First-principles data

Compound  Symmetry  System  Functional  Remark  Result  lab value
Al₂As₄GaIn₃P₂  C2  -  WC  -  reciprocal of the direction-averaged inverse hole effective mass 0.089 mₑ  -
ClO₄PSb₄  C2/m  -  DFT-PBE  -  mean interatomic distance between antimony and its 3 nearest neighbouring atoms 2.245 angstrom  -
NbS₂Te₂W  P3m1  -  DFT-r2SCAN  doubtful: it includes the strain energy of another functional's geometry  enthalpy of formation -0.63 eV/atom  -
ordered Hf₀.₅Ti₀.₅C  P3m1  -  PET-OMAD-S (machine-learned potential)  -  average volume per atom 13.4 Å³ per atom  -
ordered GaTe₀.₂₅Se₀.₅S₀.₂₅  P3m1  neutral Te-on-Ga antisite (site 2 of 4), 32-atom supercell  PBE+D3(BJ)  -  mean outward relaxation of the nearest neighbours around the defect 0.267 angstrom; maximum host-atom displacement 0.969 angstrom  -
La₅O₁₄Ta₂Y  C2/m  -  DFT-r2SCAN  -  mean interatomic distance between lanthanum and its 4 nearest neighbouring atoms 2.422 angstrom; mean interatomic distance between yttrium and its 4 nearest neighbouring atoms 2.315 angstrom  -
wurtzite ClLi (11-20) surface  -  13.7 Å thick film  PBE+D3(BJ)  -  ionization energy 7.74 eV  -
LaAgAl3  I4mm  (100) surface, 8.7 Å film  PET-MAD-S 1.6 (machine-learned potential)  -  surface formation energy 1.18 J/m^2  -
CNa₄O₆Zr (100) surface  C2  9.3 Å thick film  DFT-PBE  -  surface formation energy 0.46 J/m^2  -
AlGa₃In₂N₆  Cm  Ge on the In site (site 2 of 2), 1-in-6 replacement  PET-OMAD-S (machine-learned potential)  -  substitution energy E_sub -0.69 eV  -
CdI2-type GeI2  P-3m1  -  DFT-PBE  -  calculated Eg 1.92 eV  band gap 2.59 eV (optical measurement)
GeP  C2/m  two-dimensional crystal, 1 layer thick  PBE+D3(BJ)  -  avg. NN distance rNN 2.351 angstrom; distance between the outermost atomic planes 4.962 angstrom; lattice parameter a 3.630 angstrom; unit cell dimension b 21.16 angstrom  -